Computed values

Q: What does PBE+U give for FeO2Zn [Pna21]?
A: The computed E_gap is 0.22 eV.

Q: What does DFT (r2SCAN) give for K5P2STl [Imm2]?
A: The ρ is 2.42 g/cm^3, the E_hull (compound itself excluded from the hull) is 76 meV per atom and the cohesive energy per atom is 2.43 eV/atom.

Task: estimate the DFT (r2SCAN) result for Cr3Ni3P2Si [P-62m].
Answer: volume per atom 12.0 Å^3/atom

Task: estimate the r²SCAN+U result for Mn2MoO6 [P312].
Answer: site magnetic moment (max.) 4.20 Bohr magnetons, spontaneous magnetization 0.24 T and energy gain of the FM state over the most stable alternative spin configuration -9 meV per magnetic atom

Task: estimate the hybrid DFT (HSE06) result for BiSe2Tl [R-3m].
Answer: computed minimum direct band gap 0.50 eV

Q: What does DFT (r2SCAN) give for F2OPb2 [P42/nmc]?
A: The heat of formation is -2.05 eV/atom.

Q: What does DFT (r2SCAN) give for LuZr4Tl3 [I4/mcm]?
A: The net magnetization is 0.38 μB/atom.

Task: estimate the r²SCAN+rVV10 result for BiO3Rb [Cmcm].
Answer: volume per atom 15.9 Å^3/atom

Task: estimate the spin-polarised G0W0 from r²SCAN (with PBE+U's spin-orbit coupling added) result for ordered Sr0.5Ca0.5FeO2 [I-42m] (start: r²SCAN).
Answer: G0W0 quasiparticle band gap including spin-orbit coupling (r2SCAN starting point) 1.48 eV, conduction band edge spin splitting (r2SCAN+G0W0 with SOC) 0.00 eV and E(lowest empty d) − E_CBM (G₀W₀/r²SCAN + SOC) 1.15 eV

Task: estimate the DFT (r2SCAN) result for CLi5N3 [P3m1] (spin polarisation off).
Answer: ρ 1.70 g/cm^3 and cohesive energy per atom 3.90 eV/atom

Task: estimate the DFT-PBE result for CrB-type SiSr.
Answer: ρ 3.46 g/cm^3, E_hull (compound itself excluded from the hull) -69 meV per atom, cohesive energy per atom 3.56 eV/atom and density of states at the Fermi level 0.36 per eV per atom
Measurements on SiSr (Cmcm) find a density of 3.47 g/cm³ (CrB type (CaSi isotype), single crystal, X-ray density).

Task: estimate the r²SCAN+U result for As2Mn3O8 [R-3m].
Answer: volume per atom 11.8 Å^3/atom
Measurements on As2Mn3O8 (P21/c) find a volume of 13.09 Å³/atom (296 K, diffraction).

Task: estimate the DFT-PBE result for BNbNi [Cmcm].
Answer: net magnetization 0.00 μB/atom

Task: estimate the DD-r²SCANH with spin-orbit coupling result for Cu3KSe2 [P-3m1].
Answer: computed E_gap 2.43 eV

Task: estimate the DFT-PBE result for Co3InS2Sn [R-3m].
Answer: ρ 7.11 g/cm^3, E_hull (compound itself excluded from the hull) -32 meV per atom and cohesive energy per atom 4.17 eV/atom

Task: estimate the DFT (r2SCAN) result for CaCoN2Sr [C2/m].
Answer: ρ 4.17 g/cm^3, E_hull (compound itself excluded from the hull) 42 meV per atom and cohesive energy per atom 4.35 eV/atom